AuGeLa2SiZn [No. 187], 1 + 1 superlattice by r2SCAN+D3(BJ) (remark: doubtful: it includes the strain energy of another functional's geometry) => formation energy -0.87 eV/atom
Ga2TeSe, sheet, two layers, turned 180°, Se over a hollow by PBEsol+D3(BJ) (remark: doubtful) => ionization energy 4.77 eV
Nb-Cd compound NbCd3 [No. 221] by vdW-DF-cx => formation energy 0.08 eV/atom
Mg2Pt2AlGa [P-6m2], 1 + 1 superlattice by r²SCAN => density of states within about 0.4 eV of the Fermi level 0.290 states/eV per atom
HfTiGe2O8 [I-4], 1 + 1 superlattice by WC (remark: doubtful) => hole mass (harmonic mean over directions) 1.473 m_e
Au-In-Bi compound Au3InBi2 [No. 139] by HSE06 => computed band gap 0.00 eV
AsCa2PPbSn [No. 99], 1 + 1 superlattice by r²SCAN => formation energy -0.83 eV/atom
La-Co-Ga-Bi compound LaCoGa2Bi [No. 123] by MVS => density of states within about 0.4 eV of the Fermi level 0.662 states/eV per atom
ordered Ba0.5Ca0.5ZnBiH [No. 6], 2 + 2 superlattice by r2SCANh => computed band gap 1.19 eV
ZrTiO4 [Pmma], 2 + 2 superlattice by PBEsol => volume 12.8 Å³/atom
ytterbium europium bismuth oxide (Yb2Eu2Bi2O) [No. 139], 1 + 1 superlattice by SevenNet-l3i5 (machine-learned potential) => formation energy -1.59 eV/atom
Zr2InN [R-3m] by MS0 => density of states within about 0.4 eV of the Fermi level 0.406 states/eV per atom
ordered Hf0.5Zr0.5GaSn2 [No. 67], 2 + 2 superlattice by PBEsol => volume 21.0 Å³/atom
hafnium tantalum silicide (HfTaSi) [No. 62] by PBEsol => density of states within about 0.4 eV of the Fermi level 0.551 states/eV per atom
SnGe4C [Cm] by PBEsol => density of states within about 0.4 eV of the Fermi level 0.131 states/eV per atom
Ni-Zr compound NiZr [No. 11] by PBEsol => computed band gap 0.00 eV; vs expt.: NiZr (CrB type, Cmcm): band gap = 0 eV (a metal, no gap)
NiRuAl3 [Cmmm], 1 + 1 superlattice by PBEsol => volume 13.1 Å³/atom
Mn-Co compound Mn3Co [No. 59] by PBEsol => volume 10.1 Å³/atom
Cu-Pt-Al compound CuPtAl3 [No. 13], 2 + 2 superlattice by PBEsol => shear modulus (Hill average) 76.06 GPa, Young's modulus (Hill average) 192.6 GPa, Poisson's ratio (Hill average) 0.266, longitudinal speed of sound in a polycrystal 5.691 km/s, transverse speed of sound in a polycrystal 3.213 km/s, elastic Debye temperature 428.6 K
ordered Hf0.5Zr0.5CuSn2 [No. 99] by r²SCAN => density of states within about 0.4 eV of the Fermi level 0.405 states/eV per atom
ordered Hf0.5Zr0.5Nb2N [No. 11], 2 + 2 superlattice by HSE06 => volume 15.1 Å³/atom
Nb-W-Ir compound NbWIr6 [No. 164], 2 + 2 superlattice by rSCAN => density of states within about 0.4 eV of the Fermi level 0.474 states/eV per atom
lutetium scandium selenide (LuScSe4) [No. 99], 1 + 1 superlattice by LDA => density of states within about 0.4 eV of the Fermi level 0.174 states/eV per atom
RuPtCoNi2Al3 [R3m], 2 + 2 superlattice by PBEsol => formation energy -0.52 eV/atom
Heusler Co2MnSi by PBEsol => volume 10.7 Å³/atom; vs expt.: volume = 11.09 Å³/atom (diffraction)
AgAu [Pm-3m], 1 + 1 superlattice by PBEsol => volume 16.9 Å³/atom
zinc-blende HgSe [F-43m] by LDA => volume 28.0 Å³/atom; vs expt.: volume = 27.98 Å³/atom (diffraction)
W2RhAg [P4/mmm] by PBEsol+DMFT => largest lasting moment of a d shell in the paramagnet 0.122 μB, largest instantaneous moment of a d shell 1.256 μB, mass enhancement of the quasiparticles 1.063
ordered K0.5Na0.5NbO3 [No. 123], 1 + 1 superlattice by SevenNet-0 (machine-learned potential) => volume 13.1 Å³/atom
ordered IrSn0.5Ge0.5 [No. 57], 2 + 2 superlattice by PBEsol => formation energy -0.29 eV/atom
Sb2Sc3Te [No. 164] by LDA => computed band gap 0.00 eV
InGaSSe2, sheet, two layers, turned 180°, Se over Ga by HSE06+D3(BJ) (remark: doubtful: the run may have ended in a false, metastable or unconverged electronic or spin state) => computed smallest direct gap 0.262 eV